Crystal & Space group & System & Functional & Remark & Result & measured \\
\hline
BaGe7P12 & R-3 & Sn-for-Ge substitution (Sn_Ge) (6-fold site), 1 in every 14 substituted & HSE & - & computed widest band gap in the vicinity of the Fermi level 1.715 eV; computed E_LUMO − E_HOMO 1.715 eV & undoped BaGe7P12 (R-3): band gap = 1.6 eV (powder, diffuse reflectance) \\
NaH3PNO3 & P6_3 & Ag-for-Na substitution (Ag_Na), 1 in every 6 substituted & r²SCAN & - & computed widest band gap in the vicinity of the Fermi level 4.373 eV; computed E_LUMO − E_HOMO 4.373 eV & - \\
Ga2In4As5Sb & P2 & Zn-for-In substitution (Zn_In), 1 in every 8 substituted & HSE & - & computed widest band gap in the vicinity of the Fermi level 0.403 eV; computed E_LUMO − E_HOMO 0.000 eV & - \\
lithium orthotantalate (Li3TaO4) & P2/c & Mg-for-Li substitution (Mg_Li) (site 3 of 3), 1 in every 12 substituted & DD-RSH-CAM & doubtful: the moment doesn't fit the electron count, so bands are partly filled on this k-mesh & computed widest band gap in the vicinity of the Fermi level 5.666 eV; computed E_LUMO − E_HOMO 0.000 eV; total magnetic moment per cell 0.750 μB; maximum site-projected spin moment 0.185 μB & undoped Li3TaO4 (alloy, Fm-3m): band gap = 4.65 eV \\
magnesium zinc telluride MgZn6Te7 & R3m & neutral native Te interstitial (Te_i), 42-site supercell & r²SCAN & - & computed widest band gap in the vicinity of the Fermi level 1.768 eV; computed E_LUMO − E_HOMO 1.768 eV & - \\
Cd3MgSe2Te2 & P3m1 & As-for-Se substitution (As_Se) (site 1 of 4), 1 in every 12 substituted & HSE & - & computed widest band gap in the vicinity of the Fermi level 1.356 eV; computed E_LUMO − E_HOMO 0.000 eV & - \\
ordered GaTe0.375Se0.625 & - & As-for-Se substitution (As_Se) (site 1 of 5) in a sheet, 10% As doping & HISS & - & computed widest band gap in the vicinity of the Fermi level 1.406 eV; computed E_LUMO − E_HOMO 1.011 eV; total magnetic moment per cell 1 μB; maximum site-projected spin moment 0.349 μB & - \\
cotunnite-type calcium fluoride & - & Ba-for-Ca substitution (Ba_Ca), 12.5% Ba doping & GGA-PBEsol & - & computed widest band gap in the vicinity of the Fermi level 7.326 eV; computed E_LUMO − E_HOMO 7.326 eV & undoped CaF2 (Fm-3m): band gap = 12.0 eV (approximate value) \\